Simulation summary

InPtPd2 (P4/mmm) by PET-OMAD-S (machine-learned potential) => bulk modulus 166 GPa
InAu2Sb (Pm) by HSE06 (remark: doubtful: it relaxed to a cell whose proportions differ from the given one's by over 8%) => bulk modulus 80 GPa
ScIrGa (P-6m2) by LAK => energy of formation -0.90 eV/atom
MgCd2Zn2Se5 (I-4m2), in the unit cell of MgHg2Zn2Se5 by HSE06 => calculated band gap 2.00 eV
Li2TlAsI6 (R-3), uniaxial [0001] strain of +1% by r2SCAN+SOC => volume 38.1 Å³/atom
MoSi2C3 (P3m1) by optB88-vdW => calculated band gap 0.00 eV
Zn4Cu2Ga (I4/mmm), on the lattice of Au4Cu2Ga by HSEsol => calculated band gap 0.00 eV
HfSe2I2 (C2/m) by GAM (remark: doubtful) => mean electronic relative permittivity 6.189, long-wavelength refractive index (mean over directions) 2.488
zinc-blende SnC by HSE06 => calculated band gap 1.60 eV
BeZnTe2 (P3m1), -2.25% biaxial strain parallel to (0001), zero out-of-plane strain by PBEsol => calculated band gap 1.46 eV
Ba2Co3IrCu2 (Pm) by r2SCAN => volume 21.0 Å³/atom
Mo2S3Te (P3m1) by rVV10 => density of states within about 0.2 eV of the Fermi level 0.401 states/eV per atom
La2RhAuC (P4/mmm) by PBEsol => bulk modulus 104 GPa
PtZn2In (I-4m2) by HSE06 => volume 16.1 Å³/atom
HgZn4Te3S2 (P1) by PET-OMAD-S (machine-learned potential) => energy of formation -0.46 eV/atom
Sm2CuAl (P4/mmm) by HSE06 => calculated band gap 0.00 eV
Pb3Sn2Se4Te (R3m), under +4.5% shear between [0001] and [1-100] by HISS => calculated smallest direct gap 0.580 eV
La2Ti2O7 (C2/m) by M06-SX => calculated smallest direct gap 6.059 eV; vs measured: La2Ti2O7 (layered perovskite, P21): band gap 4.05 eV (powder, UV-Vis diffuse reflectance)
SrCaPt2Cd (Imm2) by r2SCAN (remark: without LO-TO splitting) => top optical phonon 179 cm-1
NaLiHg2I6 (Cm) by r2SCAN+SOC => hole mass (harmonic mean over directions) 0.546 m_e
NaMgTlF4 (I4mm) by HSE06 => calculated smallest direct gap 4.794 eV
K7TaO6 (R3) by r2SCAN+D3(BJ) => mean electron mass 0.60 m_e
Ca6Se3O2 (C2/m) by PET-MAD-S 1.6 (machine-learned potential) => volume 22.6 Å³/atom
Ta2Se5 (C2/c) by PBE0-1/3 (remark: doubtful) => calculated band gap 1.23 eV